Calculated properties

Formula; Symmetry; System; lab value; Method; Remark; Result
CaMnTe2; C2/m; -2.25% uniaxial strain along [010]; -; PBE; -; "cell parameter a 7.556 Å; lattice constant b 4.210 Å; lattice constant c 7.529 Å; density 5.149 g/cm³; mean NN distance 2.971 Å; shortest Mn–X distance (X in the first shell) 2.908 Å"
ordered Cd0.5Zn0.5S; P3m1, no. 156; under uniaxial strain of +1.5% in the [1-100] direction, other dimensions fixed; -; PBE; -; effective mass of electrons 0.14 m0
Cu4ICl3; P-43m; -; -; GFN1-xTB (tight binding); -; volume 22.9 Å3/atom
AlTaO4; P-4m2; -; AlTaO4 (C2/m): volume 11.73 Å³/atom (diffraction); PET-MAD-S 1.6 (machine-learned potential); -; volume 9.8 Å3/atom
ordered WS1.5Se0.5; Cm, no. 8; -; -; HSE06@PBE; -; calculated energy band gap 1.34 eV
TaNbO5; Pm; at 4 GPa; -; GW (G0W0@PBE); -; calculated min. direct gap 4.353 eV
Pb6SeS2Te3; P31m; -; -; PBE; -; formation energy -0.35 eV atom⁻¹
AlLiTe2; R3m, no. 160; -; -; PBE; -; calculated min. direct gap 0.409 eV
NbMoW2Te8; P3m1, no. 156; at p = 4 GPa; -; rev-vdW-DF2; -; "cell parameter a 3.505 Å; lattice constant c 26.80 Å; density 9.187 g/cm³; mean NN distance 2.730 Å; mean distance between the tellurium site and the 3 closest atoms 2.730 Å"
ordered Mg0.25Cd0.25Zn0.5S; P3m1, no. 156; (0001) biaxial strain, ε = -0.5%; -; PBEsol; without LO-TO splitting; highest phonon wavenumber at q = 0 (without LO–TO splitting) 384 cm-1
Sn6SSe2Te3; C2, no. 5; -; -; HSE06; doubtful: the step to a band edge, which was taken from another method's bands, may not hold here; calculated energy band gap 0.00 eV
ordered Na0.5Li0.5NbO3; R3, no. 146; (0001) biaxial strain, ε = +1%; -; CHGNet 0.3.0 (machine-learned potential); -; "energy relative to the unstrained structure 0.864 meV atom⁻¹; direction-averaged in-plane stress σip (positive for tension) 1.175 GPa"
TiTaCo6; P4/mmm; -; -; LDA; -; net magnetization 0.00 μB per atom
Al2InP3; P3m1, no. 156; -; -; r²SCAN; -; effective mass of electrons 0.35 m0
Sr2NaSiI; P4mm, no. 99; +2% [001] uniaxial strain; -; r²SCAN; without LO-TO splitting; highest phonon wavenumber at q = 0 (without LO–TO splitting) 254 cm-1
InGaAlAs3; P3m1; -; -; PBE; -; "density 4.718 g/cm³; mean NN distance 2.518 Å; cell parameter a 4.153 Å; lattice constant c 20.56 Å; mean distance between the arsenic site and the 4 closest atoms 2.554 Å"
InBN2; P3m1, no. 156; -; -; PBEsol; -; direction-averaged hole mass mh (harmonic mean) 0.341 m0
Sn3TiS7Te; R3m, no. 160; (0001) biaxial strain, ε = -1.5%; -; PBE; -; "energy relative to the unstrained structure 2.470 meV atom⁻¹; direction-averaged in-plane stress σip (positive for tension) -1.030 GPa"
GeSe; -; freestanding sheet; -; LDA; -; wavenumber of the lowest-lying optical phonon at the Brillouin zone centre (negative if imaginary) 24.79 cm-1
cubic BiRb3; Fm-3m, no. 225; -; -; LDA; -; formation energy -0.49 eV atom⁻¹
Co2Ir; P-3m1, no. 164; +1.2% [0001] uniaxial strain; -; PBEsol; not the ground state; volume 12.0 Å3/atom
ordered Ga0.5Al0.5P0.5Sb0.5; P3m1, no. 156; -; -; WC; -; formation energy -0.20 eV atom⁻¹
NbVO4; I41md, no. 109; FM spin arrangement; -; PBEsol; -; net magnetization 0.33 μB per atom
Sb5Al3P4As4; P1, no. 1; -; -; PBEsol; -; wavenumber of the lowest-lying optical phonon at the Brillouin zone centre (negative if imaginary) 41.10 cm-1